Computed values

antimony, 2D sheet by vdW-DF-cx -> average in-plane Young's modulus of the sheet 34.04 N/m
rock-salt InN in Fm-3m by PW91 -> volume per atom 13.1 A^3/atom [expt.: InN (P63mc): volume 15.39 Å³/atom (diffraction)]
fergusonite yttrium niobate, +1.5% strain applied along the [001] axis by vdW-DF (remark: doubtful: this method may have relaxed the cell to another structure than the given one) -> volume per atom 13.1 A^3/atom [expt.: unstrained YNbO4 (C2/c): volume 12.22 Å³/atom (diffraction)]
tetragonal InSc2BiN4 in P4/mmm, No. 123, (001) biaxial strain, ε∥ = +2%, ε⊥ = 0 by GGA-PBEsol -> calculated energy gap 0.00 eV
Ga5AlAs6 in Cm, +1.6% uniaxial strain along [001] by GGA-PBEsol -> volume per atom 23.2 A^3/atom
hexagonal Ag3Co in P-6m2, No. 187 by GGA-PBE -> calculated energy gap 0.00 eV
Cu3Au-type PtNi3 by GGA-PBEsol -> density of electronic states g(E) within roughly 0.2 eV on either side of the Fermi level 1.649 states/eV per atom, mean magnitude of the group velocity on the Fermi surface 2.557 10⁵ m/s, spin polarisation near the Fermi level -61.10 %, maximum spin magnetic moment on a single atom 0.640 μB, ħω_p (directional average) 6.577 eV, mean ρ0 × λ over crystal directions 4.455 10⁻¹⁶ Ω m²
half-Heusler BiNiMg in F-43m, No. 216 by PET-OMat-S (machine-learned potential) -> heat of formation -0.18 eV atom⁻¹
hexagonal Li6PAs in P-6m2, No. 187, ε_biax = +4.5% in the (10-10) plane by GGA-PBE -> orientationally averaged effective hole mass (harmonic average) 0.443 m_0, strain energy 16.54 meV per atom, mean in-plane normal stress in the tension-positive convention 3.478 GPa
MgLu2O4 in I4/mmm, on the lattice of MgSc2O4 by LAK -> orientationally averaged effective hole mass (harmonic average) 1.240 m_0
rhombohedral VBiLi2O6 in R3, No. 146 by PBE0 -> calculated energy gap 3.05 eV
cubic FeMgCaH6 in F-43m, No. 216, ε_biax = -0.75% in the (110) plane by DFT-LDA -> calculated Eg (direct) 1.476 eV
ZrWTe4, 2D sheet by GGA-PBE -> average nearest-neighbor distance 2.790 Å, thickness between the outermost atoms 3.878 Å, lattice parameter a 3.696 Å, b lattice parameter 6.450 Å, Zr-site bond length averaged over the 6 nearest neighbours 2.892 Å
orthorhombic SnPbSTe in Pmmn, No. 59, -1.2% strain applied along the [001] axis by B3LYP (remark: doubtful: the step to a band edge, which was taken from another method's bands, may not hold here) -> calculated energy gap 0.94 eV
CsCl-type ruthenium aluminide by GGA-PBEsol -> density of electronic states g(E) within roughly 0.2 eV on either side of the Fermi level 0.776 states/eV per atom, mean magnitude of the group velocity on the Fermi surface 5.674 10⁵ m/s, arithmetic mean of the Voigt and Reuss shear moduli 114.9 GPa, polycrystalline Young's modulus (Hill) 293.3 GPa, elastic stiffness c11 338.5 GPa, elastic stiffness c12 158.7 GPa [expt.: shear modulus 106 GPa (polycrystal, experimental column of Table 8), Young's modulus 271 GPa (polycrystal, experimental column of Table 8)]
hexagonal strontium zirconium selenide in P63/mmc, No. 194 by PET-OMat-S (machine-learned potential) -> volume per atom 27.8 A^3/atom
V4CP2 in P-62m, -1.5% uniaxial strain along [11-20] by PET-OMAD-S (machine-learned potential) -> strain energy 2.263 meV per atom, σ (uniaxial, tension positive) -4.253 GPa
monoclinic RuMnP2 in P21/m, No. 11, ε_biax = -4.5% in the (100) plane by GGA-PBEsol -> distance from manganese to the furthest atom in its first coordination sphere 2.279 Å, strain perpendicular to the (100) plane 3.977 %
orthorhombic NbZrN2 in Pmmn, No. 59 by SevenNet-0 (machine-learned potential) -> energy relative to the Pmma ordering -9.381 meV per atom
orthorhombic TiWO4 in Cmmm, No. 65 by PET-OMat-S (machine-learned potential) (remark: doubtful: it relaxed to a cell whose proportions differ from the given one's by over 8%) -> softest optical mode frequency at q = 0 (negative if unstable) -277.0 cm⁻¹
MoCo3 in Pm-3m, on the lattice of NbCo3 by GGA-PBEsol -> magnetic moment per atom 0.16 μB/atom
LiNbO3-type magnesium metasilicate by r2SCAN+rVV10 -> heat of formation -2.92 eV atom⁻¹ [expt.: MgSiO3 (I): formation enthalpy -1548.9 kJ/mol (298.15 K, HF solution calorimetry)]
WC-type vanadium nitride by DFT-LDA -> calculated energy gap 0.00 eV [expt.: VN (NaCl type, Fm-3m): band gap 0 eV (a metal, no gap)]
Y3LuO6 in R3, +2.4% biaxial strain in the (0001) plane by GGA-PBE (remark: doubtful) -> strain energy 14.85 meV per atom
3C-CrBaO3 by PET-OMat-S (machine-learned potential) (remark: not the ground state) -> bulk modulus 139 GPa
β-germanium nitride in P63/m, No. 176, ε_biax = -4.5% in the (0001) plane by HSEsol -> calculated Eg (direct) 4.019 eV
YScTa2O8 in P2, +1% uniaxial strain along [010] by MACE-MPA-0 (machine-learned potential) -> volume per atom 12.7 A^3/atom
cubic thallium phosphide in Pm-3m, No. 221 by DFT-LDA -> heat of formation 0.51 eV atom⁻¹
NbCrAl in Amm2 by GGA-PBE -> maximum spin magnetic moment on a single atom 0.000 μB
Ba2ZrSnO6 in P4/mmm, +2.4% biaxial strain in the (110) plane, other dimensions held by GGA-PBEsol (remark: without LO-TO splitting) -> highest optical phonon frequency at Γ 712 cm⁻¹
monoclinic AsSbSeTe2 in P21/m, No. 11 by PBE+D3(BJ) -> heat of formation -0.12 eV atom⁻¹
hexagonal tungsten dioxide in P63/mmc, No. 194 by rev-vdW-DF2 -> calculated energy gap 1.06 eV